PdRb3O2 (space group P41212); r2SCAN meta-GGA; ΔEf: -1.0 eV per atom
SmPrTe3 (space group Pnma); r2SCAN meta-GGA; ΔEf: -1.7 eV per atom
Si2CN4 (space group C2), no spin; r2SCAN meta-GGA; ΔEf: -0.8 eV per atom
HfTiIr (space group I4mm); r2SCAN meta-GGA; ΔEf: -0.7 eV per atom
Ta2Sr4O9 (space group P-3c1); HSE06 hybrid DFT; ΔEf: -3.1 eV per atom
L12 yttrium trialuminide; r2SCAN meta-GGA; ΔEf: -0.4 eV per atom; vs lab value: YAl3 (P63/mmc): formation enthalpy -186 kJ/mol (give or take 0.019, at 298 K, by high-temperature Calvet calorimetry)
Rh3MgO6 (space group P2/m); r2SCAN meta-GGA; ΔEf: -1.3 eV per atom
Fe4CoZnO8 (space group F-43m); r2SCAN+U; ΔEf: -1.6 eV per atom